DFT results

MgAgGaSe2S [P1]
functional: GW (G0W0@r2SCAN)
calculated minimum direct band gap: 1.850 eV

tetragonal CHN [I4mm], at 4.5 GPa
functional: DD-RSH-CAM
calculated minimum direct band gap: 9.931 eV

AlSiCN [P3m1, No. 156], -1.6% uniaxial strain along [11-20]
functional: DD-r2SCANH
calculated minimum direct band gap: 5.897 eV

Al4As3Bi [Amm2, No. 38]
functional: hybrid DFT (HSE06)
calculated minimum direct band gap: 0.869 eV

cubic HfO2
functional: DFT (LDA)
calculated minimum direct band gap: 3.572 eV
experiment: HfO2 (monoclinic, P21/c): smallest direct gap 5.61 eV (powder, 300 K, diffuse reflectance)

AlYN2 [P3m1, No. 156]
functional: DD-RSH-CAM
calculated minimum direct band gap: 3.870 eV

CaHfF6 [Fm-3m]
functional: TPSS
calculated minimum direct band gap: 8.061 eV

Sn3HfSSe7 [P3m1, No. 156], -1.2% biaxial strain in the (0001) plane
functional: HSE06+D3(BJ)
calculated minimum direct band gap: 1.536 eV
strain energy: 3.293 meV per atom
mean in-plane stress σ∥ (positive = tensile): -1.865 GPa

rhombohedral perovskite AlLaO3
functional: GW (G0W0@HSE06)
calculated minimum direct band gap: 5.736 eV
experiment: band gap 5.6 eV (perovskite)

ordered Ge0.25Si0.75 [Cmcm, No. 63], -1.5% biaxial strain in the (001) plane
functional: r2SCAN0
calculated minimum direct band gap: 1.713 eV

Ca3ZnO4 [Cmmm]
functional: PBE0-1/3
calculated minimum direct band gap: 6.121 eV

AgC2N3 [Cmcm, No. 63]
functional: GW (G0W0@r2SCAN)
calculated minimum direct band gap: 4.849 eV

Mg2SiO4 [P-3m1], +1% biaxial strain in the (0001) plane
functional: evGW0@r2SCAN
calculated minimum direct band gap: 7.967 eV
experiment: unstrained Mg2SiO4 (forsterite, Pnma): band gap 8.7 eV (300 K, normal-incidence specular reflectance)

Zn4CsP3 [P4/mmm, No. 123], +1.2% uniaxial strain along [001]
functional: HSEsol
calculated minimum direct band gap: 0.868 eV

ordered Mg2Ta0.5Nb0.5N3 [C2, No. 5]
functional: mBEEF
calculated minimum direct band gap: 1.731 eV

SrK2SiO4 [I-42m, No. 121]
functional: GW (G0W0@r2SCAN)
calculated minimum direct band gap: 5.926 eV